DFT results

Within HSE06, MnRh2O4 in Fd-3m is found to have a frequency of the highest optical mode at Γ calculated with the HSE06 hybrid functional, neglecting LO–TO splitting of 632 cm⁻¹, an IR intensity of the strongest mode (HSE06) of 2534 km/mol per formula unit, a volume-normalised total infrared band strength at the HSE06 level of 47.46 km/mol per Å³, a HSE06 IR intensity ratio I_max/ΣI of 67 % and a HSE06 frequency of the most intense IR mode of 529 cm⁻¹.
Within full matrix elements in PBEsol, on HSE06's bands, Mg2Al2Te2Se3 in P-3m1 is found to have a hole mobility μh (full matrix elements) of 20 cm²/Vs.
Within r2SCAN0, Ruddlesden-Popper Ba2O4Sn is found to have an electronic contribution to the dielectric constant of 3.63, a min ω_opt(Γ) of 94 cm⁻¹ and a top of the phonon spectrum at Γ with the LO–TO correction applied of 695 cm⁻¹.
Na2O3Zn2 in P43212, #96 was studied in r2SCAN, where its ΔHf equals -1.58 eV atom⁻¹.
Within r2SCAN, monazite-type CaO4Se is found to have a ΔHf of -1.81 eV atom⁻¹. In the lab, CaO4Se (phase not stated) shows a formation enthalpy of -265.25 kcal/mol (298 K).
Within r2SCAN+rVV10, CsDyTe3Zn in Cmcm, #63 is found to have a volume of 35.4 Å^3/atom. Experimentally, CsDyTe3Zn (Cmcm) has a volume of 35.46 Å³/atom (153 K, diffraction).
CdSnSbP in Cc was studied in r2SCAN+rVV10, where its ΔHf equals -0.09 eV atom⁻¹.
Within vdW-DF-cx, GeSbTe3 in R-3, #148 is found to have a net magnetization of 0.00 μB/atom.
Within r2SCAN, ZnIn2SeS3 in P2/m is found to have a rigidity modulus of 17 GPa and a tensile modulus of 45 GPa.
Within r2SCAN+rVV10, Ga3Rb in I-4m2, #119 is found to have a ΔHf of -0.23 eV atom⁻¹.
Within r2SCAN+rVV10, Hg2TeY (010) in Cmcm, #63 is found to have a WF of 3.37 eV.
Within r2SCAN, Ag4O4SeTe in P213, #198 is found to have a rigidity modulus of 16 GPa and a tensile modulus of 42 GPa.
Cl4Cs2GeI2 in I4/mmm, #139 was studied in r2SCAN, where its calculated band gap equals 1.11 eV.
BCa2Ir2Si2 in C2/m, #12 was studied in r2SCAN, at 300 K with vibrations, where its phonon-corrected volume V at 300 K from the r2SCAN meta-GGA equals 17.88 Å^3/atom.
ordered HgTe0.5Se0.5 in P-4m2, #115 was studied in r2SCAN+rVV10, where its volume equals 31.8 Å^3/atom.
RuZr3 (411) in I-42m, #121 was studied in r2SCAN, where its E_surf equals 1.79 J/m².
Within Eliashberg theory (on r2SCAN's linear response, with PBEsol's spin-orbit correction), Hf2Sb3Te in Cm, #8 is found to have a γ (r2SCAN, with SOC correction if any) of 8.67 mJ/(mol K²), an anisotropic Eliashberg Tc (r2SCAN, with any spin-orbit correction) of 1.0 K, an electron-phonon coupling strength of 0.49, a Tc (isotropic Migdal–Eliashberg) of 0.8 K, a London magnetic penetration depth of the defect-free crystal (r2SCAN plus any SOC correction) of 80 nm and a clean-limit coherence length (r2SCAN, with any SOC correction) of 524 nm.
Within r2SCAN+U, MnO6Si2Zn in C2/c, #15 is found to have a largest atomic magnetic moment of 4.23 μB, a magnetization of 0.00 T and an energy change from FM to the most stable non-FM ordering of -1 meV per magnetic atom.
Be2MgTe3 in Cmc21, #36 was studied in r2SCAN, where its net magnetization equals 0.00 μB/atom.
Within r2SCAN+rVV10, ordered Mg0.4Cd0.2Zn0.4Te in C2, #5 (temperature: 300) is found to have a lattice thermal conductivity along the most conductive direction at 300 K (BTE, r2SCAN) of 6.20 W m-1 K-1, an isotope-pure κph at T = 300 K, averaged over directions (BTE, r2SCAN) of 6.09 W m-1 K-1, a fractional four-phonon contribution to the inverse lifetime of heat-carrying phonons at 300 K from Boltzmann transport theory at the r2SCAN level of 18.0 %, a phonon MFP at 50% of cumulative κL at 300 K from the Boltzmann transport equation with r2SCAN of 220.2 nm, a κL along a at 300 K (BTE, r2SCAN) of 6.19 W m-1 K-1 and a r2SCAN lattice thermal conductivity κL in the b direction at 300 K from the phonon Boltzmann equation of 5.76 W m-1 K-1.
Ta5W11 in Pm, #6 was studied in r2SCAN, where its twice the first moment of the Eliashberg function α²F(ω) equals 71.5 meV² and its logarithmic average phonon frequency ω_log in r2SCAN equals 18.1 meV.
Within r2SCAN, PbCu2CdSeS3 in Cm is found to have a net magnetization of 0.00 μB/atom.
Within r2SCAN+rVV10, Bi2Pb2SSe4 in P-3m1, #164 is found to have a phonon MFP at 50% of cumulative κL at 300 K from the Boltzmann transport equation with r2SCAN of 22.5 nm, an isotope-pure κph at T = 300 K, averaged over directions (BTE, r2SCAN) of 1.29 W m-1 K-1, a fractional four-phonon contribution to the inverse lifetime of heat-carrying phonons at 300 K from Boltzmann transport theory at the r2SCAN level of 9.0 % and a lattice thermal conductivity along the most conductive direction at 300 K (BTE, r2SCAN) of 1.61 W m-1 K-1.
Within r2SCAN, MgN4Ta2 in Cmcm, #63 is found to have a maximum zone-center phonon frequency without the nonanalytic correction of 869 cm⁻¹, a min. optical phonon freq. of 22 cm⁻¹ and a r.m.s. frequency √⟨ω²⟩ of the vibrational modes of 423 cm⁻¹.
I6Na2RbY in C2, #5 was studied in HSE06, where its calculated band gap equals 4.19 eV.
Within AMSET (on r2SCAN's bands), GaNaO6Si2 clinopyroxene is found to have an electron mobility in the photodiode of 73.3 cm²/Vs and a mobility μp of holes in the photodiode material of 3.2 cm²/Vs.
Within r2SCAN, BN3Zr4 in Pm-3m, #221 is found to have a volume of 12.6 Å^3/atom.
Ca2Pt2Ge in C2/c was studied in r2SCAN, where its volume equals 21.0 Å^3/atom.
Within r2SCAN+rVV10, the (201) surface of Ba3Sn2 in P4/mbm is found to have a WF of 2.80 eV.
Within harmonic phonons in HSE06 (with PBEsol+U's Born charges), As2Cu5O10 in P-1, #2 is found to have a HSE06 rms displacement of O along one axis at 298 K of 0.099 Å and an average O phonon frequency (HSE06) of 474 cm⁻¹.
As2BaIn2 in P2/m, #10 was studied in strained cells' stresses (r2SCAN), where its longitudinal (P-wave) modulus fed into AMSET equals 84 GPa.
Within PBEsol, ZrSnO4 in P2/c is found to have a ΔHf of -2.58 eV atom⁻¹.